First-principles data

We ran RPBE+D3 on rhombohedral GaInTeS (space group R3m, #160) (remark: doubtful: it includes the strain energy of another functional's geometry) and found that its energy of mixing from InGaS2 and InGaTe2 in the R3m structure is 93.52 meV/atom.

When vacancy-ordered double perovskite cesium tellurium chloride(111) (space group Fm-3m, #225) (12.1 Å thick film) is calculated with PBEsol+D3, the ionization energy is 6.2 eV.

We ran DFT-PBE on the (110) surface of Zr5CN4 (space group I4/mmm) (9.2 Å film) and found that its work function is 2.4 eV.

We ran DFT-PBEsol on 3C-silicon carbide (space group F-43m, #216) and found that its volume is 10 Å³ per atom. Experimentally, SiC (F-43m) has a volume of 10.35 Å³/atom (diffraction).

We ran DFT-PBE on an isolated sheet of orthorhombic MoTaS4 (space group Pmmn, #59) (1-layer) and found that its density of states within about 0.2 eV of the Fermi level is 0.419 states/eV per atom.

When Cd3HgSeTe3 (space group R3m) is calculated with HSE03, the calculated band gap is 0.9 eV.

When orthorhombic LiGaS2 (lithium thiogallate) (space group Pna21, #33) is calculated with DFT (LDA), the calculated widest gap near the Fermi level is 3.013 eV and the calculated gap between filled and empty levels is 3.013 eV. In the lab, LiGaS2 (Pna21) shows a band gap of 4.15 eV (orthorhombic Pna21, single crystal, optical absorption).

We ran HSE06@PBE on wurtzite boron nitride and found that its calculated band gap is 6.6 eV. Measurements on BN (hexagonal, P63/mmc) find a band gap of 5.97 eV (single crystal).

We ran DFT (r2SCAN) on tetragonal NiCoSi4 (space group P4/mmm, #123) and found that its density of states within about 0.4 eV of the Fermi level is 0.177 states/eV per atom.

When GaAl5PSb4As (space group Pm) is calculated with vdW-DF-C09 (remark: doubtful: it includes the strain energy of another functional's geometry), the energy of mixing from GaAl5PAs5 and GaAl5PSb5 in the Pm structure is 8.993 meV/atom.

We ran HSE06@PBE on a neutral Se interstitial in Cd3HgS3Se (space group P3m1) (32-atom cell) and found that its calculated widest gap near the Fermi level is 1.001 eV and its calculated gap between filled and empty levels is 1.001 eV.

We ran DFT (LDA) on the neutral V_O defect (site 2 of 8) in triclinic Ga3InGeO8 (space group P1, #1) (supercell of 26 atoms) and found that its mean outward shift of the defect site's first shell of neighbours is -0.063 Å and its largest shift of a host atom is 0.245 Å.

When rhombohedral VLiO2(11-20) (space group R-3m, #166) (6.9 Å thick film) is calculated with AM05, the density of states within about 0.2 eV of the Fermi level is 0.532 states/eV per atom.

We ran PBE+D3(BJ) on an isolated sheet of gamma-indium monoselenide (space group R3m, #160) (2-layer slab) and found that its calculated band gap is 1.0 eV. In experiments on InSe (rhombohedral gamma, R3m), the band gap is 1.34 eV (few layers, 12 nm, photoluminescence).

When the Ge_Sb defect in tetragonal CuLaSbO (space group P4/nmm, #129) (x_Ge = 12.5%) is calculated with DFT-PBE, the lattice constant a is 4.193 Å, the lattice constant c is 9.261 Å, the mean distance from the doped site to its 4 nearest neighbours is 2.414 Å and the change in volume per atom is -2.447 %.

When a (001) slab of cubic Ta2C (tantalum hemicarbide) (space group Fd-3m, #227) (8.8 Å thick film) is calculated with DFT-PBE, the work function is 4.0 eV.